When rhombohedral Hg2SnF6 (R-3) is calculated with r²SCAN, the density is 7.00 g/cm³, the energy above competing phases is 67 meV/atom and the cohesive energy is 3.11 eV/atom.
We ran r²SCAN on orthorhombic lithium cyanide (Pmmn) and found that its formation energy is -0.28 eV per atom. When LiCN (Pnma) is measured, the formation enthalpy is -121 kJ/mol, or -0.418 eV/atom.
When Ba2TiReO6 (Cmcm) is calculated with r²SCAN+U, the density is 7.75 g/cm³ and the energy above competing phases is 2 meV/atom.
When trigonal PrMg5Sb4 (P-3m1) is calculated with r²SCAN+rVV10, the density is 4.59 g/cm³, the energy above competing phases is 9 meV/atom and the states at Fermi level is 0.22 per eV per atom.
We ran derived from G0W0@HSE06 on triclinic Cs2PbO2 (P-1) and found that its widening of HSE06's gap by G0W0 is 0.98 eV.
When Cs2NaLuCl6 double perovskite is calculated with PBE0, the formation energy is -2.31 eV per atom. In the lab, Cs2NaLuCl6 (Fm-3m) shows a formation enthalpy of -2390 kJ/mol (ideal cryolite (elpasolite), cubic, single crystal, 298 K, solution calorimetry with thermochemical cycle).
We ran r²SCAN on A15 V3Ir and found that its volume is 13.4 Å³ per atom. In experiments on V3Ir (Pm-3n), the volume is 13.70 Å³/atom (diffraction).
When cubic NbMnNi2 (Fm-3m) is calculated with r²SCAN, the density is 8.21 g/cm³, the cohesive energy is 4.88 eV/atom and the states at Fermi level is 0.836 per eV per atom.
We ran r²SCAN on orthorhombic diiron trisulfide (Imm2) and found that its volume is 21.3 Å³ per atom.
We ran r²SCAN on trigonal Li3Nb6O11 (P-3m1) and found that its largest atomic moment is 0.17 μB, its magnetisation is 0.15 T, its size of the spin polarisation at Fermi level is 95 % and its lead of parallel spins over the best other order is 0.1 meV per magnetic atom.
We ran r²SCAN+U on tetragonal magnesium metavanadate (I4/mmm) and found that its volume is 27.6 Å³ per atom. As measured, MgV2O6 (C2/m) has a volume of 11.28 Å³/atom (diffraction).
We ran r²SCAN+rVV10 on monoclinic AuRhTeBr2 (P21/m) and found that its density is 7.22 g/cm³, its energy above competing phases is 37 meV/atom and its cohesive energy is 3.40 eV/atom.
We ran r²SCAN on hexagonal Sc2Zr3CSb3 (P63/mcm) and found that its density is 6.88 g/cm³, its cohesive energy is 5.42 eV/atom and its states at Fermi level is 0.423 per eV per atom.
We ran r²SCAN on tetragonal ZrFeIr4 (I4/mmm) and found that its density is 17.18 g/cm³, its energy above competing phases is 32 meV/atom, its cohesive energy is 7.04 eV/atom and its states at Fermi level is 0.51 per eV per atom.
When cubic Ta2WOs (Fm-3m) is calculated with GGA-PBE, the density is 18.46 g/cm³, the energy above competing phases is -48 meV/atom, the cohesive energy is 8.56 eV/atom and the states at Fermi level is 0.25 per eV per atom.
We ran GGA-PBE on tetragonal palladous oxide (P42/m) and found that its volume is 12.1 Å³ per atom. In the lab, PdO (P42/mmc) shows a volume of 12.23 Å³/atom (diffraction).
When KU2O6 (P4bm) is calculated with r²SCAN+U, the largest atomic moment is 0.91 μB, the magnetisation is 0.00 T and the lead of parallel spins over the best other order is -12 meV per magnetic atom.
We ran r²SCAN on rhombohedral Li2SrCa2O4 (R-3m) and found that its net magnetic moment is 0.00 μB per atom.
We ran r²SCAN+rVV10 on hexagonal Na6MnSe4 (P63mc) and found that its formation energy is -1.22 eV per atom.
We ran r²SCAN+U+rVV10 on rhombohedral LiMnPO4·6H2O (R3c) and found that its density is 2.14 g/cm³ and its energy above competing phases is 43 meV/atom.
When orthorhombic Ca2Os2O7 (Imm2) is calculated with r²SCAN, the density is 7.03 g/cm³, the energy above competing phases is -34 meV/atom and the cohesive energy is 5.68 eV/atom.
When hexagonal MoSi2N4 (P63/mmc) is calculated with r²SCAN, the density is 4.73 g/cm³, the energy above competing phases is -77 meV/atom and the cohesive energy is 5.97 eV/atom.
When hexagonal Cs2Nb3Tc3S6 (P-6) is calculated with r²SCAN+rVV10, the bulk modulus is 38 GPa.
We ran HSEsol on tetragonal Tl2CdSiSe4 (I-42m) and found that its theoretical band gap is 1.14 eV.